DFT results

crystal & space group & system & method & average volume per atom [Å³/atom] & experiment \\
\hline
Ti3NiSi4 & Pm & +2% biaxial strain in the (001) plane & r2SCAN meta-GGA & 14.1 & - \\
Mg$_2$HfSiO$_6$ & R3 & - & DFT (PBE) & 10.2 & - \\
ReMoO$_6$ & P4/nmm & - & PET-MAD-S 1.6 (machine-learned potential) & 13.4 & - \\
rock-salt NaF & Fm-3m & - & PET-MAD-S 1.6 (machine-learned potential) & 12.1 & volume = 12.44 Å³/atom (303 K, diffraction) \\
scheelite zirconium germanate & - & - & MACE-MPA-0+D3(BJ) (machine-learned potential) & 10.7 & volume = 10.41 Å³/atom (diffraction) \\
Hf2MoCN2 & P3m1 & -1.5% biaxial strain in the (0001) plane & PET-OMat-S (machine-learned potential) & 11.3 & - \\
Na5PF2 & P4/mmm & at 6 GPa & PBE+D3(BJ) & 16.2 & - \\
GaAlPSb & R3m & +1.5% biaxial strain in the (10-10) plane & PET-OMat-S (machine-learned potential) & 25.6 & - \\